First-principles data

triclinic YVI5 (P-1, No. 2) by r2SCAN+U+rVV10 → crystallographic density Dx 4.85 g/cc, energy above the convex hull of competing phases 23 meV atom⁻¹
orthorhombic TiGeSi (Cmcm, No. 63) by r2SCAN → average volume per atom 15.2 Å³ per atom
KBi2ScTiOs2O12 (R3) by HSE06 → heat of formation -1.73 eV atom⁻¹
monoclinic Ba3Sc2P4 (C2/c, No. 15) by r2SCAN → heat of formation -1.41 eV atom⁻¹
MgBeTe2 (P2/m) by r2SCAN+rVV10 → average volume per atom 24.6 Å³ per atom
monoclinic Mo2O2BrCl5 (Pc, No. 7) by r2SCAN+U+rVV10 → bulk modulus 17 GPa
orthorhombic ThFe2Al3 (Cmmm, No. 65) by r2SCAN → r²SCAN-calculated μ_0M_s 0.00 T
monoclinic PdGa2Se4 (C2/m, No. 12) by r2SCAN+rVV10 → crystallographic density Dx 5.51 g/cc, energy above the convex hull of competing phases 29 meV atom⁻¹, E_coh per atom 3.62 eV atom⁻¹
ScIrSbTe5 (P21/m) by r2SCAN+rVV10 → heat of formation -0.58 eV atom⁻¹
triclinic Ag2WO4 (P1, No. 1) by HSE06 → computed band-gap energy 3.04 eV; vs measured: Ag2WO4 (Fd-3m): band gap = 3.21 eV (powder, diffuse reflectance)
rhombohedral TiCu2Sb2 (R-3m, No. 166) by the learned potential PET-MAD, at its own relaxed structure and not DFT's → equilibrium volume predicted by a machine-learned interatomic potential 19.62 Å³ per atom, formation energy ΔEf with structures relaxed and evaluated by a machine-learned interatomic potential -0.225 eV atom⁻¹, ΔE_MLIP vs. competing phases (all phases MLIP-relaxed) 28 meV atom⁻¹
orthorhombic Mn3CrO2F4 (Ibca, No. 73) by r2SCAN+U → average volume per atom 12.7 Å³ per atom
B3P3N8 (P-1), no spin by HSE06 → average volume per atom 8.2 Å³ per atom
FeCoPd3Ge3 (P-31m) by r2SCAN → total magnetic moment per atom 0.00 μB per atom
MgCoSb2 (Pnma) by r2SCAN+rVV10 → maximum magnetic moment on an individual atom 0.55 μ_B, magnetization 0.06 T, absolute value of the spin polarization at EF 25 %, energy gain of the FM state over the most stable alternative spin configuration 9 meV per magnetic atom
orthorhombic NiFeCrO4 (Imma, No. 74) by r2SCAN → average volume per atom 10.1 Å³ per atom